BeF2 [Fm-3m] / PET-OMat-S (machine-learned potential) / relative energy vs. the P3121 polymorph: 903.2 meV/atom
orthorhombic Cd3ZnS3Se [Imm2, #44] / LDA (remark: doubtful: it includes the strain energy of another functional's geometry) / relative energy E_rel (reference: R3m ordering): 1.535 meV/atom
AlInGa2As4 [P-4m2] / HSE06@PBE / calculated minimum vertical band gap: 1.088 eV
monoclinic Ga8P7Sb [Cm, #8] / PET-OMat-S (machine-learned potential) / V/N: 21.9 Å³/atom
rock-salt NaBr, +3% equibiaxial strain in (001) / PW91 (remark: without LO-TO splitting) / highest optical phonon frequency at Γ: 145 1/cm; vs expt.: NaBr (Fm-3m): highest zone-centre phonon = 135 cm⁻¹ (film, far-infrared transmission)
cubic In4Sb3P [P-43m, #215], +1.5% axial strain in the [110] direction / PBEsol / frequency of the lowest Γ-point optical mode (negative values denote imaginary frequencies): 40.64 1/cm
orthorhombic InAuO [Cmme, #67] / PBE (remark: doubtful) / ΔH_f: -0.27 eV/atom
tetragonal Ca3Hf3Pb2C2 [P-4m2, #115] / PET-MAD-S 1.6 (machine-learned potential) (remark: without LO-TO splitting) / highest optical phonon frequency at Γ: 623 1/cm
orthorhombic HfZrTi2O8 [C222, #21], -2% equibiaxial strain in (100) / r²SCAN / longest Zr–X distance (X = first-shell neighbor): 2.147 Å / out-of-plane strain ε_⊥ for the (100) orientation: 2.342 %
orthorhombic Al3PAs2 [Cmc2_1, #36], +1.5% axial strain in the [010] direction / PBEsol / electron band mass: 0.31 m_e
orthorhombic FeIrNi2 [Pmm2, #25], under an applied pressure of 3 GPa / PBE (remark: doubtful) / density of states within about 0.2 eV of the Fermi energy: 1.092 states/eV per atom
tetragonal SrPbHf2O6 [P4/mmm, #123] / r²SCAN (remark: doubtful) / hole effective mass (harmonic mean over directions): 1.495 m_e